{"compound": "TaTiW2Co8", "space_group": "P3m1", "method": "GGA-PBEsol", "remark": "without LO-TO splitting", "highest optical phonon frequency at Γ [1/cm]": 404}
{"compound": "1T-VTe2", "space_group": "P-3m1", "system": "+1.5% biaxial strain in the (0001) plane", "method": "r²SCAN+rVV10", "volume [Å^3/atom]": 26.3, "experimental value": "unstrained VTe2 (C2/m): volume 24.47 Å³/atom (diffraction)"}
{"compound": "BaGdGe2", "space_group": "Cmcm", "method": "PET-OMat-S (machine-learned potential)", "remark": "without LO-TO splitting", "highest optical phonon frequency at Γ [1/cm]": 190}
{"compound": "Ru4Hf3N7", "space_group": "C2/m", "method": "DFT-LDA", "remark": "doubtful: it includes the strain energy of another functional's geometry", "formation energy from the elements [eV atom⁻¹]": -1.03}
{"compound": "Ga3In2P5", "space_group": "Cm", "system": "+2.4% uniaxial strain along [010]", "method": "PBEsol+D3(BJ)", "calculated E_gap [eV]": 1.02, "experimental value": "Ga0.6In0.4P (alloy, F-43m): band gap 1.85 eV (approximate; 30-35 nm film made by In ion implantation of GaP(111) and annealing)"}
{"compound": "Pt2Nb3Ti3", "space_group": "Pmm2", "method": "r²SCAN", "compression modulus [GPa]": 196}
{"compound": "anatase-type zirconium oxide", "method": "r²SCAN+SOC", "remark": "doubtful", "hole effective mass (harmonic mean over directions) [mₑ]": 1.197}
{"compound": "Cu2CdSnS3Se", "space_group": "P1", "method": "PET-OMAD-S (machine-learned potential)", "volume [Å^3/atom]": 21.4}
{"compound": "TaSr2O4", "space_group": "I4/mmm", "method": "MS-B86bl", "volume [Å^3/atom]": 14.9}
{"compound": "SnTi2Hf2S10", "space_group": "C2/m", "method": "SCAN+rVV10", "calculated lowest direct bandgap [eV]": 0.909}
{"compound": "BiSbSe3", "system": "sheet", "method": "HSE06@PBE", "EA [eV]": 4.70}
{"compound": "Ga3In5As5Sb3", "space_group": "R3m", "method": "r²SCAN", "unit cell dimension a [Å]": 4.327, "c-axis length [Å]": 85.34, "ρ_calc [g/cm³]": 5.485, "mean distance to the closest neighbouring atom [Å]": 2.611, "shortest As–X distance (X in the first shell) [Å]": 2.461, "d_max from As to its first coordination shell [Å]": 2.659}